Computed values

compound & space group & system & functional & remark & result & experimental value \\
\hline
Na4SiCO6 & C2 & at 8 GPa & DFT (PBE) & - & mass per unit volume 2.639 g/cc; mean distance to the closest neighbouring atom 1.689 Å; average distance from the Na site to its 2 nearest neighbors 2.209 Å & - \\
zirconium silicate (ZrSiO$_{4}$) & R$\bar{3}$m & pressure: 4 GPa & WC & - & theoretical smallest valence-to-conduction band gap at the same k-point 4.059 eV & - \\
chromium diboride (CrB$_{2}$) & P6$_{3}$/mmc & pressure: 8 GPa & DFT (PBEsol) & - & average volume per atom 7 Å3/atom & CrB2 (P6/mmm) at ambient pressure: volume 7.82 Å³/atom (diffraction) \\
YAH (yttrium orthoaluminate) & - & - & r2SCAN meta-GGA & - & directional harmonic mean hole mass ⟨1/m$_{h}$*⟩⁻¹ 1.223 m0 & - \\
2H-SiC & P63mc & +2.25% shear strain between [1-100] and [0001] & BLYP & - & directional harmonic mean hole mass ⟨1/m$_{h}$*⟩⁻¹ 0.643 m0; strain energy E$_{s}$ 2.646 meV/atom; shear stress 3.424 GPa & unstrained SiC (4H, P63mc): hole mass 1 m_e (density-of-states) \\
FeMn2Pt & Pmmm & - & DFT (PBEsol) & not the ground state; doubtful & magnetic moment 0.5 μB/atom & - \\
CaH$_{2}$O$_{2}$ & P$\bar{3}$m1 & biaxial ε$_{∥}$ = +4.5%, (0001) plane & GW (G0W0@PBE) & - & theoretical smallest valence-to-conduction band gap at the same k-point 6.444 eV & - \\
GeSi$_{2}$C$_{3}$ & Cm & - & DFT (PBE) & doubtful: it includes the strain energy of another functional's geometry & heat of formation 0.6 eV atom⁻¹ & - \\
Sc$_{2}$InAl$_{3}$Mg$_{3}$O$_{12}$ & Cm & biaxial ε$_{∥}$ = +0.5%, (001) plane & r2SCAN meta-GGA & doubtful & directional harmonic mean hole mass ⟨1/m$_{h}$*⟩⁻¹ 2.383 m0 & - \\
Pb$_{2}$SnTiO$_{6}$ & Fm$\bar{3}$m & pressure: 6 GPa & DFT-LDA & - & theoretical electronic band gap 2.5 eV & - \\
V$_{3}$Ti$_{3}$Al$_{2}$C$_{4}$ & P3m1 & +2.25% [0001]/[1$\bar{1}$00] shear strain & WC & - & density of states within about 0.4 eV of the Fermi energy 0.446 states/eV per atom & - \\
CuPt-ordered In2PAs & R3m & - & DFT-LDA & doubtful: the gap is so narrow that the bands may be crossed or inverted & theoretical smallest valence-to-conduction band gap at the same k-point 0.047 eV & - \\